r2SCAN+rVV10 gives Na2C4H (Pmmm) (spin polarisation off) a density of 1.40 g/cm³, a cohesive energy of 5.04 eV/atom and a states at Fermi level of 0.23 per eV per atom.
r2SCAN+rVV10 predicts that Be2Zr (P6/mmm) has a net magnetic moment of 0.0 μB/atom.
r2SCAN meta-GGA gives HfSiZr2 (P42/n) a formation energy of -0.6 eV/atom.
r2SCAN+rVV10 gives Ag4Se16Sn7 (R-3m) a formation energy of -0.3 eV/atom.
r2SCAN+rVV10 gives the (100) facet of B7F64FeSb8 (Cm) a surface energy of 0.1 J/m2.
HSE06 hybrid DFT predicts that F3H2NZn2 (Pmn21) has a formation energy of -1.6 eV/atom.
r2SCAN meta-GGA predicts that the (111) facet of LaMg23Sc8 (P4/mmm) has a surface energy of 1.0 J/m2.
HSE06 hybrid DFT predicts that CsGaSe3 (R-3) has a calculated band gap of 2.6 eV. Measurements on CsGaSe3 (monoclinic, one-dimensional chains with diselenide units, P21/c) find a band gap of 2.17 eV (powder, UV/vis diffuse reflectance).